* K1 Nb1 O3 (Amm2): PBEsol a 3.963 Å, b lattice parameter 5.681 Å, lattice constant c 5.698 Å, calculated density 4.660 g/cm3, mean nearest-neighbour distance 2.078 Å, minimum Nb–neighbor distance d_min 1.887 Å [experimental value: a = 4.007 Å (perovskite, on the paper's own axes), density 4.617 g/cm³ (orthorhombic)]
* Ge1 O4 Si1 (I41md), -2% uniaxial strain along [001]: rigid-ion Morse (force field) volume per atom 8.8 Å³/atom
* thortveitite-type Mn2V2O7, +2.4% uniaxial strain along [010]: vdW-DF volume per atom 13.2 Å³/atom [experimental value: unstrained Mn2V2O7 (C2/m): volume 12.85 Å³/atom (diffraction)]
* Co1 Fe2 Ni1 (Pmm2), +1.2% shear strain between [001] and [010]: SevenNet-0 (machine-learned potential) elastic strain energy 0.104 meV atom⁻¹, shear stress component 0.253 GPa